Q: What does PBEsol give for LiOsCa2O6 [Fm-3m]?
A: The calculated bandgap is 0.0 eV.

Q: What does LDA give for Pb2Si2CGe3 [Cmm2, #35] (at the lattice parameters of Sn2Si2CGe3)?
A: The calculated bandgap is 0.0 eV.

Experiment gives unstrained GaP0.8As0.2 (alloy, F-43m) a band gap of 2.2 eV (300 K).
Q: What does PBE+D3 give for ordered GaP0.8As0.2 [I-4m2, #119] (at the lattice parameters of In5P4As)?
A: The calculated bandgap is 0.0 eV.

Q: What does r2SCAN give for ordered Hg0.25Cd0.75S0.5Se0.5 [P3m1, #156]?
A: The calculated bandgap is 0.6 eV.

Task: estimate the PW91 result for LaLuAl2O6 [P-3m1, #164].
Answer: calculated bandgap 3.3 eV

Q: What does mBJ give for ScIn3N4 [Cm]?
A: The calculated bandgap is 1.9 eV.

Task: estimate the HSE06 result for B2PN [P-4m2, #115].
Answer: calculated bandgap 1.4 eV

Task: estimate the revPBE+D3(BJ) result for ordered Hg0.5Zn0.5S0.5Te0.5 [R3m, #160] (pressure: 4 GPa).
Answer: calculated bandgap 0.0 eV

Q: What does rSCAN give for ZrGeSiO6 [P2, #3]?
A: The calculated bandgap is 5.1 eV.

Measurements on SrBiO2Cl (Cmcm) find a band gap of 3.5 eV (powder).
Q: What does PBE+D3(BJ) give for SrBiO2Cl [Cmcm]?
A: The calculated bandgap is 3.4 eV.

Q: What does RPBE give for Ag5NiSn2 [Pmm2] (+2.4% uniaxial strain along [001])?
A: The calculated bandgap is 0.0 eV.

Experimentally, BiSbSe2Te (tetradymite solid solution, R-3m) has a band gap of 0.3 eV (77 K, scanning tunneling spectroscopy).
Task: estimate the HSE06 result for BiSbSe2Te [R3m] (remark: doubtful: the step to a band edge, which was taken from another method's bands, may not hold here).
Answer: calculated bandgap 0.2 eV

Task: estimate the HSE06@PBE result for AlInO3 [R3c, #161] (pressure: 5 GPa).
Answer: calculated bandgap 3.9 eV

Task: estimate the PBE result for Zr3Fe4Sb2 [P-62m, #189].
Answer: calculated bandgap 0.0 eV

Q: What does B3LYP give for SrPbHfTiO6 [Pmm2, #25] (-1.2% uniaxial deformation along [100])?
A: The calculated bandgap is 4.1 eV.

Task: estimate the PBE0@PBE result for ordered Cd0.25Mg0.5Zn0.25S0.75Se0.25 [Cm, #8] (+2.4% equibiaxial strain in (001)).
Answer: calculated bandgap 3.6 eV

Task: estimate the r2SCAN+SOC result for SnWO5 [Pmc21, #26] (+2% uniaxial deformation along [001]).
Answer: calculated bandgap 1.7 eV

Task: estimate the revPBE+D3(BJ) result for delafossite AuAlO2 [R-3m, #166] (pressure: 6 GPa).
Answer: calculated bandgap 0.0 eV

Task: estimate the HSE06@PBE result for ordered BaHf0.75Zr0.25S3 [P-1, #2].
Answer: calculated bandgap 2.1 eV

Task: estimate the GLLB-SC result for K4AgAuSbAs [Cm] (+1.5% biaxial strain in the (001) plane, other dimensions held).
Answer: calculated bandgap 2.5 eV

Experimentally, Hf2SSe3 (alloy, P-3m1) has a band gap of 1.35 eV (300 K, optical absorption edge).
Task: estimate the B3LYP result for Hf2SSe3 [P3m1].
Answer: calculated bandgap 1.4 eV

Q: What does WC give for ScPb2TaO6 [Amm2, #38] (+1% uniaxial deformation along [001])?
A: The calculated bandgap is 2.6 eV.

In the lab, unstrained CsCl (Pm-3m) shows a band gap of 8.4 eV (approximate, exciton absorption not clearly separated, optical absorption).
Task: estimate the HSE06@PBE result for CsCl [Pm-3m, #221] (-1.5% equibiaxial strain in (110)).
Answer: calculated bandgap 6.5 eV

Experimentally, unstrained Ru7B3 (P63mc) has a band gap of 0 eV (a metal, no gap).
Q: What does r2SCAN give for Ru7B3 [P63mc, #186] (+2% (10-10) biaxial strain, out-of-plane dimension fixed)?
A: The calculated bandgap is 0.0 eV.

Q: What does PBEsol give for YGaS2H2 [Pmm2] (on the lattice of YGaSe2H2)?
A: The calculated bandgap is 0.0 eV.

Task: estimate the HSE06+D3(BJ) result for MgCdHF3 [Cmcm, #63] (+0.5% equibiaxial strain in (001)).
Answer: calculated bandgap 6.0 eV

Task: estimate the LDA result for Bi3SbTe6 [R3m, #160] (-1.5% (0001) biaxial strain, out-of-plane dimension fixed).
Answer: calculated bandgap 0.3 eV

When unstrained SiC (4H, P63mc) is measured, the band gap is 3.2 eV (300 K).
Task: estimate the GW (G₀W₀@PBE) result for 4H-SiC (+1.6% equibiaxial strain in (0001)).
Answer: calculated bandgap 3.0 eV

Q: What does PBEsol give for VTiGe2 [Cmmm, #65] (at the lattice parameters of HfTiGe2)?
A: The calculated bandgap is 0.0 eV.

Task: estimate the HSE06@PBE result for Zn2CdTe3 [Cmc21, #36].
Answer: calculated bandgap 1.8 eV

In the lab, PbTe (Fm-3m) shows a band gap of 0.32 eV (298 K).
Task: estimate the r2SCAN result for rocksalt PbTe.
Answer: calculated bandgap 1.1 eV

Task: estimate the PBE+D3(BJ) result for a free-standing 2D crystal of GaSe (at the lattice parameters of GaTe).
Answer: calculated bandgap 0.4 eV